Simulation summary

1. YTaMo2W2 in Imm2: DFT-PBE V/N 19 Å³/atom
2. tetragonal calcium tungstate: DFT-PBE Γ-point frequency of the computational cell's topmost phonon branch 889.4 cm-1
3. ordered Zn₀.₂₅Cd₀.₂₅Hg₀.₅S in P-42m, No. 111: DFT-PBEsol reciprocal of the direction-averaged inverse hole effective mass 0.178 m₀, Voigt–Reuss–Hill shear modulus 15.74 GPa, Young's modulus (Voigt–Reuss–Hill average) 43.71 GPa, Γ-point frequency of the computational cell's topmost phonon branch 299.3 cm-1, ΔE_mix vs. P-43m CdHg₃S₄ and P-43m Zn₃CdS₄ 4.852 meV per atom, Poisson's ratio (Voigt–Reuss–Hill average) 0.388
4. MnO in R-3m, under +4.5% of biaxial strain in the (0001) plane: DFT-r2SCAN largest on-site spin moment 4.223 Bohr magnetons; vs lab value: unstrained MnO (AF rB1 (rhombohedrally distorted B1), R-3m): ordered moment 4.45 μB (for Mn)
5. Al5P3Sb2 in Cm: DFT-HSE06 calculated band-gap energy 1.4 eV
6. TaVC₂ in P4/mmm, No. 123, neutral nitrogen in an interstitial position, 32-atom supercell, referenced to the pure elements: DFT-r2SCAN defect formation enthalpy ΔH_f 4.0 eV
7. Hf₂ZrSe₄S₂, sheet: DFT-PBEsol mean NN distance 2.581 angstrom, thickness between the outermost atoms 3.236 angstrom, cell length a 3.683 angstrom, b-axis lattice constant 19.10 angstrom, average distance d_avg from Se to the 3 nearest atoms 2.664 angstrom, average distance d_avg from S to the 3 nearest atoms 2.529 angstrom
8. ordered TlGaSe₀.₅Te₁.₅ in Fmm2, No. 42: DFT-PBEsol cell length a 6.660 angstrom, b-axis lattice constant 11.61 angstrom, lattice parameter c 11.76 angstrom
9. Na₂Au in I4/mcm, No. 140: vdW-DF-cx density of states within about 0.2 eV of the Fermi energy 0.283 states/eV per atom
10. (0 1 0) Pt₂AuAg surface in C2/m, No. 12, film thickness 5.6 Å: DFT-PBEsol surface energy 1.8 J/m^2
11. (0001) alpha-quartz silica surface, film thickness 5.4 Å: r²SCAN0+D4 VBM depth below vacuum 10.1 eV; vs lab value: SiO2 (amorphous): ionisation energy 9.4 eV
12. SnO in Pmn21, sheet, 1 layer: HSE06@PBE electron affinity χ 2.7 eV; vs lab value: SnO (P4/nmm): electron affinity 3.8 eV (printed film about 4 nm thick, UPS)
13. ordered In₀.₅Ga₀.₅S₀.₅Se₀.₅ in R3m, No. 160, iodine dopant on a sulfur site (next to 3 In), substitution level 1/8: rev-vdW-DF2 (remark: doubtful) substitution energy 1.3 eV
14. TiMoC in P3m1, No. 156, nitrogen dopant on a carbon site, substitution level 1/9: DFT-PBE density of states within about 0.4 eV of the Fermi energy 0.570 states/eV per atom
15. AlWCN in P3m1, neutral C vacancy, 36-atom cell: DFT-PBE density of states within about 0.4 eV of the Fermi energy 0.322 states/eV per atom
16. zinc-blende boron phosphide: DFT-PBE (remark: doubtful: it includes the strain energy of another functional's geometry) formation energy -0.4 eV atom⁻¹; vs lab value: formation enthalpy -27.6 kcal/mol, or -0.598 eV/atom (cubic, 298 K)
17. AgInGe₂O₆ in R-3, No. 148: LAK (remark: doubtful: it includes the strain energy of another functional's geometry) formation energy -1.5 eV atom⁻¹
18. (1 1 0) tetragonal silver indium sulfide surface, film thickness 8.4 Å: DFT-PBE electron affinity χ 4.6 eV
19. (1 1 0) MoCoSi surface in F-43m, No. 216, film thickness 3.9 Å: DFT-PBE (remark: doubtful) DOS spin polarization near E_F -5.06 %
20. ZrGe₂SiO₈ in C2/m, No. 12, bismuth dopant on a zirconium site, substitution level 1/4: DFT-r2SCAN M_tot per cell 1 Bohr magnetons, largest on-site spin moment 0.144 Bohr magnetons
21. (0 0 1) tin carbide surface in Pnnm, No. 58, film thickness 5.3 Å: DFT-PBEsol calculated band-gap energy 0.0 eV
22. Cr2MoWN4 in Fmm2: PET-OMat-S (machine-learned potential) V/N 9 Å³/atom
23. CrMoO₆ in Pmc2₁, No. 26: PET-OMat-S (machine-learned potential) (remark: doubtful: it relaxed to a cell whose proportions differ from the given one's by over 8%) Voigt–Reuss–Hill shear modulus 8.08 GPa, Young's modulus (Voigt–Reuss–Hill average) 19.17 GPa, Γ-point frequency of the computational cell's topmost phonon branch 1062 cm-1
24. MgSiO3 in C2/m, (001) surface, 22.2 Å film: DFT-PBE VBM depth below vacuum 6.0 eV
25. Eu2STe in P4/mmm, (110) surface, 6.2 Å film: DFT (LDA) net spin moment 3.5 μB/atom
26. 3R-tungsten disulfide in R3m, No. 160, sheet, 2-layer slab: DFT-r2SCAN calculated band-gap energy 1.5 eV; vs lab value: WS2 (R3m): optical gap 2.02 eV (film, 1 layer, photoluminescence band centre)
27. Mo₃Al₃SiGe₂ in C2, No. 5: DFT-PBE formation energy -0.3 eV atom⁻¹
28. (1 1 0) NiCuAl₂ surface in P4/mmm, No. 123, film thickness 8.2 Å: DFT-PBEsol surface energy 1.5 J/m^2
29. ordered Ge₀.₅Si₀.₅O₂ in Pmn2₁, No. 31: DFT-PBEsol cell length a 2.785 angstrom, b-axis lattice constant 8.649 angstrom, lattice parameter c 4.301 angstrom, ρ 5.281 g/cm^3, mean NN distance 1.814 angstrom, average distance d_avg from Si to the 6 nearest atoms 1.803 angstrom
30. TaNbCN in R3m, (11-20) surface, 9.4 Å film: RPBE E_vac − E_F 3.7 eV
31. tungsten dioxide in P6₃/mmc, No. 194: PBE0@PBE calculated smallest valence-to-conduction band gap at the same k-point 2.923 eV
32. aluminum oxyfluoride in Pmmn, No. 59, sheet, 1 layer thick: r²SCAN+D4 electron affinity χ 1.7 eV